A substitutional Cu impurity at the Al site in amorphous Al$_2$HfO$_5$ (mean across sites) was studied in DFT (r2SCAN) (remark: the same calculation in HSE06 failed its lab check; a learned potential made the glass), where its transition level above valence band (+1/0) equals 0.14 eV, its transition level above valence band (0/-1) equals 1.03 eV, its transition level above valence band (-1/-2) equals 3.00 eV and its transition level above valence band (+1/-1) equals 0.58 eV.
Ag$_2$Ga$_2$Se$_3$S (#5) was studied in DFT (r2SCAN), where its rms displacement along one axis at 0 K (Ag) equals 0.056 Å, its rms displacement along one axis at 0 K (Ga) equals 0.045 Å, its rms displacement along one axis at 0 K (Se) equals 0.045 Å and its rms displacement along one axis at 0 K (S) equals 0.053 Å.
Within r²SCAN with spin–orbit coupling, VFeNiRu (Pmmm) is found to have an orbital moments (spins along a, Ni) of 0.016 μB and an orbital moments (spins along a, Ru) of 0.027 μB.
Fe$_5$Ir (#65) was studied in r²SCAN with spin–orbit coupling, where its magnetic anisotropy constant equals 4.43 MJ/m³, its magnetic anisotropy energy equals 0.41 meV per magnetic atom, its magnetic anisotropy field equals 4.8 T, its magnetic hardness parameter equals 1.02 and its bound on the energy product equals 1065 kJ/m³.
Within DFT (r2SCAN), Sr$_2$ZnRhO$_6$ (#14) is found to have a rms displacement at 298 K (Sr, a) of 0.090 Å, a rms displacement at 298 K (Sr, b) of 0.093 Å, a rms displacement at 298 K (Sr, c) of 0.088 Å, a rms displacement at 298 K (Zn, a) of 0.076 Å, a rms displacement at 298 K (Zn, b) of 0.076 Å and a rms displacement at 298 K (Zn, c) of 0.076 Å.
Within DFT (r2SCAN), SrPt$_2$Cd$_4$ (#136) is found to have a field gradient Vzz (Pt) of 21.4 ×10²¹ V/m² and a field gradient's asymmetry (Pt) of 0.31.
Nb6FeAs2 (P-62m) was studied in r²SCAN with spin–orbit coupling, where its magnetic anisotropy constant equals 0.17 MJ/m³ and its magnetic anisotropy energy equals 0.16 meV per magnetic atom.
The 197Au Mössbauer parameters of AgAu$_2$Zn$_3$ (#65) was studied in DFT (r2SCAN), where its quadrupole splitting (Au) equals 0.31 mm/s, its field gradient Vzz (Au) equals 2.96 ×10²¹ V/m² and its field gradient's asymmetry (Au) equals 0.07.
Within DFT (r2SCAN), Na$_6$OsO$_6$(O$_2$) (#2) is found to have a volume of 12 Å³/atom.
alpha-GeTe (R3m) was studied in DFT (PBEsol), where its isotropic shear modulus equals 33.1 GPa, its isotropic Young's modulus equals 79.1 GPa, its isotropic Poisson's ratio equals 0.195, its elastic constant C11 equals 106 GPa, its elastic constant C12 equals 17.7 GPa and its elastic constant C13 equals 25.4 GPa. As measured, it has a shear modulus of 20 GPa (resonant ultrasound spectroscopy at room temperature), a Young's modulus of 50.9 GPa (resonant ultrasound spectroscopy at room temperature) and a Poisson's ratio of 0.25 (rhombohedral, ceramic, 300 K, derived from ultrasonic sound velocities).
CoRhIr$_2$ (#8) was studied in DFT (r2SCAN), where its field gradient's asymmetry (Co) equals 0.02 and its field gradient's asymmetry (Rh) equals 0.79.
Y$_3$Ni$_2$Au (#123) was studied in DFT (r2SCAN), where its field gradient Vzz (Au) equals -4.75 ×10²¹ V/m², its field gradient's asymmetry (Au) equals 0.00, its quadrupole coupling size (Au) equals 62.8 MHz and its highest NQR line (Au) equals 31.4 MHz.
Within DFT (r2SCAN), EuOs$_4$B$_4$ (#86) is found to have a field gradient Vzz (Os) of 21.0 ×10²¹ V/m² and a field gradient's asymmetry (Os) of 0.62.
Within r²SCAN with spin–orbit coupling, conduction-band electrons in CaAgAlF$_6$ (#163) is found to have a highest power factor over relaxation time (900 K) of 16 ×10¹⁰ W/(m K² s).
Within r²SCAN+U, NbV$_2$O$_6$ (#1) is found to have a rms displacement along one axis at 298 K (Nb) of 0.058 Å, a rms displacement along one axis at 298 K (V) of 0.060 Å and a rms displacement along one axis at 298 K (O) of 0.079 Å.
SrIrGa$_2$ (#166) was studied in DFT (r2SCAN), where its quadrupole coupling size (Ir) equals 263 MHz and its highest NQR line (Ir) equals 132 MHz.